Simulation summary

Compound & Symmetry & System & Method & Remark & Result & lab value \\
\hline
Cu$_{2}$AgTa & P4/mmm & - & LDA & - & density of states within about 0.2 eV of the Fermi level 0.623 states/eV per atom; mean Fermi velocity 5.034 10⁵ m/s & - \\
HgSn$_{2}$Pb$_{3}$Te$_{6}$ & C2/m & - & LDA (VWN) & - & density of states within about 0.4 eV of the Fermi level 0.306 states/eV per atom & - \\
InGa3As4 & Pmm2 & -1% biaxial strain in the (010) plane & r2SCAN & - & energy relative to the unstrained cell 2.215 meV/atom; mean in-plane stress, positive in tension -1.489 GPa & - \\
Pb3As4 & P-43m & - & r2SCAN & - & calculated band gap 0.00 eV & - \\
β-Cu$_{3}$Ti & - & uniaxial strain ∥ [100]: -1% & PBEsol & without LO-TO splitting & top optical phonon 281 cm-1 & - \\
Sc2SbAsO6 & R3m & -1.6% biaxial strain in the (10-10) plane & PET-OMat-S+D3(BJ) (machine-learned potential) & - & volume 14.4 Å³/atom & - \\
CsScS2 & R-3m & - & LAK & - & hole mass (harmonic mean over directions) 0.582 m_e & - \\
Y4PAsBi2 & P2/m & - & PBEsol & - & elastic Debye temperature 269.5 K & - \\
Ba2PtH4 & I4/mmm & - & PBEsol & - & elastic Debye temperature 194.0 K & - \\
Ca2ScRuO6 & Fm-3m & - & HSEsol & not the ground state & lowest optical phonon at the zone centre (negative if imaginary) -224.6 cm⁻¹ & - \\
NbBiO$_{4}$ & I4$_{1}$/a & - & MACE-MPA-0 (machine-learned potential) & - & energy of formation -2.23 eV/atom & - \\
InBaSiH & P3m1 & - & PET-OMAD-S (machine-learned potential) & - & lowest optical phonon at the zone centre (negative if imaginary) 99.54 cm⁻¹ & - \\
PtRhRu$_{2}$ & P2/m & - & r2SCAN+rVV10 & doubtful: the average over energy may be far from the value at the Fermi level itself, and can even change the other way & density of states within about 0.2 eV of the Fermi level 1.163 states/eV per atom & - \\
RbSnH & P21/m & - & PBEsol+SOC & doubtful & hole mass (harmonic mean over directions) 0.483 m_e & - \\
Co$_{3}$Fe$_{2}$Ge & P-3m1 & - & MACE-MPA-0 (machine-learned potential) & - & elastic constant C44 81.69 GPa; Poisson's ratio (Hill average) 0.306; longitudinal speed of sound in a polycrystal 6.267 km/s; transverse speed of sound in a polycrystal 3.314 km/s; elastic Debye temperature 485.3 K & - \\
In3GaP3As & Pm & - & r2SCAN & without LO-TO splitting & top optical phonon 347 cm-1 & - \\
NaGeCl$_{3}$ & R3c & - & GAM & - & elastic constant C13 6.04 GPa; elastic constant C33 11.85 GPa; elastic constant C44 4.95 GPa; Poisson's ratio (Hill average) 0.307; longitudinal speed of sound in a polycrystal 2.546 km/s; transverse speed of sound in a polycrystal 1.344 km/s & - \\
LaFrS$_{2}$ & P6$_{3}$/mmc & - & r2SCAN & - & calculated band gap 2.88 eV & - \\
GaMn$_{2}$V & I4/mmm & - & r2SCAN & doubtful & lattice constant a 4.276 Å; lattice constant c 6.061 Å; density 6.908 g/cm³; mean distance to the nearest neighbour 2.620 Å; mean distance from Ga to its 8 nearest neighbours 2.621 Å & - \\
wurtzite ZnO & P6$_{3}$mc & -2.25% (10-10) biaxial strain & PBEsol & without LO-TO splitting & top optical phonon 537 cm-1 & unstrained ZnO (P63mc): highest zone-centre phonon 551.7 cm⁻¹ (single crystal, 10 K, inelastic neutron scattering) \\
Ni$_{2}$Ta & Cmmm & - & r2SCAN & - & volume 12.8 Å³/atom & Ni2Ta (I4/mmm): volume 13.23 Å³/atom (diffraction) \\
ScN & P-6m2 & - & r2SCAN & without LO-TO splitting & top optical phonon 336 cm-1 & ScN (Fm-3m): highest zone-centre phonon 340.7 cm⁻¹ (film, spectroscopic ellipsometry) \\
RhAu$_{2}$Fe & I-4m2 & at p = 4 GPa & HSE06 & - & density of states within about 0.2 eV of the Fermi level 0.321 states/eV per atom; spin polarisation near the Fermi level -36.10 %; largest spin moment on one atom 3.699 μB & - \\
Hf2ZnN & P63/mmc & at 6 GPa & PBEsol & - & lowest optical phonon at the zone centre (negative if imaginary) 50.41 cm⁻¹ & - \\